Compound  Symmetry  Case  experimental value  Theory  Remark  Result
orthorhombic In₅Sb₃Se₃  Pmm2  -  -  PBEsol  -  formation energy per atom -0.22 eV per atom
Mg4AuGa  I422  on the lattice of Mg4CuGa  -  PBEsol  -  softest optical mode frequency at q = 0 (negative if unstable) 91.48 cm-1
hexagonal ScHf₂N  P6₃/mmc  under uniaxial strain of -2.4% in the [11-20] direction  -  LDA  -  near-Fermi-level density of states (DOS, window half-width ≈ 0.2 eV) 1.059 states/eV per atom
tetragonal ZnRu₂V  P4/mmm  at 4 GPa  -  r2SCAN  -  near-Fermi-level density of states (DOS, window half-width ≈ 0.2 eV) 0.630 states/eV per atom; ⟨vF⟩ 3.755 10⁵ m/s
cubic MgNaAs  F-43m  -  -  r2SCAN  -  theoretical electronic band gap 1.58 eV
tetragonal Pd₂RuMg  P4/mmm  -  -  PBEsol  without LO-TO splitting  ω_max(Γ) 302 cm-1
tetragonal HfAsBi  P4/nmm  -  -  PET-MAD-S 1.6 (machine-learned potential)  -  Voigt–Reuss–Hill shear modulus 14.00 GPa; E_VRH 39.90 GPa; second-order elastic constant C11 131.9 GPa; second-order elastic constant C12 103.9 GPa; second-order elastic constant C13 48.85 GPa; second-order elastic constant C33 139.4 GPa
triclinic MoN₂F₄  P-1  under uniaxial strain of -1.6% in the [100] direction  -  r2SCAN+rVV10  -  cell volume per atom 15.6 Å³/atom
rhombohedral NbHfBN  R3m  lattice fixed to that of HfNbCN  -  r2SCAN  -  intrinsic resistivity at 300 K 23.6 μΩ-cm
alpha-VBiPbO₅  -  at 5 GPa  -  PBEsol  -  cell volume per atom 14.0 Å³/atom
hexagonal Ni₆ScP₄  P-6m2  -  -  PBEsol  -  cell volume per atom 11.6 Å³/atom
CsAgC2  P42/mmc  -  -  MACE-MPA-0 (machine-learned potential)  -  formation energy per atom 0.28 eV per atom
cubic PbTi₃B  Pm-3m  -  -  HSE06  -  cell volume per atom 16.0 Å³/atom
Mg5CdS6  C2/m  -  -  r2SCAN  -  theoretical electronic band gap 2.65 eV
orthorhombic MoVZr  Imma  -  -  LDA  -  near-Fermi-level density of states (DOS, window half-width ≈ 0.2 eV) 1.128 states/eV per atom
cubic Ni₇Mn  Fm-3m  -0.75% (001) biaxial strain  -  r2SCAN+rVV10  -  cell volume per atom 10.6 Å³/atom
Sc2SnGeO7  Cm  -  -  rigid-ion Morse (force field)  doubtful: it relaxed to a cell whose proportions differ from the given one's by over 8%  cell volume per atom 13.9 Å³/atom
tetragonal Ga₂Ba₃O₆  I4/mmm  -  -  rSCAN  -  mh* (harmonic average over directions) 1.203 m_e
BaPdNiSi  R3m  -  -  PBEsol  -  softest optical mode frequency at q = 0 (negative if unstable) 60.00 cm-1; basal-plane resistivity due to electron-phonon scattering at 300 K 13.04 μΩ-cm; phonon-induced electrical resistivity in the c direction at 300 K 107.2 μΩ-cm; electron-phonon coupling constant λ 0.465; electronic mean free path ℓ at 300 K 5.865 nm
cubic Y₃MgN  Pm-3m  +1.5% (001) biaxial strain  -  PBEsol  -  softest optical mode frequency at q = 0 (negative if unstable) 118.1 cm-1
CGe2Pb2Si3  C2  -  -  PBEsol  -  cell volume per atom 21.7 Å³/atom
monoclinic Sn₄S₂SeTe  C2/m  -  -  PET-OMat-S (machine-learned potential)  -  cell volume per atom 27.5 Å³/atom
triclinic Pb₂ZnBeSbPAs₂  P1  -  -  r2SCAN+SOC  -  formation energy per atom -0.05 eV per atom
ZrGe2  Cmcm  -  -  LAK  doubtful: it includes the strain energy of another functional's geometry  formation energy per atom -0.50 eV per atom
monoclinic BiLaBa₂O₆  C2/m  under uniaxial strain of -4.5% in the [010] direction  -  HSE12  without LO-TO splitting  ω_max(Γ) 702 cm-1
tetragonal ZnCuTi₄  P4/mmm  -  -  PBEsol  -  near-Fermi-level density of states (DOS, window half-width ≈ 0.2 eV) 0.884 states/eV per atom; Voigt–Reuss–Hill shear modulus 49.13 GPa; E_VRH 130.8 GPa; second-order elastic constant C11 193.6 GPa; second-order elastic constant C12 67.61 GPa; second-order elastic constant C13 122.7 GPa
tetragonal Zn₂Sc₃Sr  P4/mmm  -  -  PET-OMAD-S (machine-learned potential)  -  cell volume per atom 23.1 Å³/atom
orthorhombic GeNb₃C₃Sn  Amm2  -  -  HSE06  without LO-TO splitting  ω_max(Γ) 650 cm-1
monoclinic BiSeI  C2/m  lattice fixed to that of BiSI  BiSeI (Pnma): highest zone-centre phonon = 181 cm⁻¹ (film, Raman)  r2SCAN+D3(BJ)  without LO-TO splitting  ω_max(Γ) 190 cm-1
tetragonal SnGa₂ZnN₄  I-4  -  -  HSE06  -  me* 0.15 m_e
cubic CdHg₃S₄  P-43m  -  -  r2SCAN  without LO-TO splitting  ω_max(Γ) 279 cm-1
LaAu2Si2  I4/mmm  -  -  MACE-MPA-0 (machine-learned potential)  -  formation energy per atom -0.66 eV per atom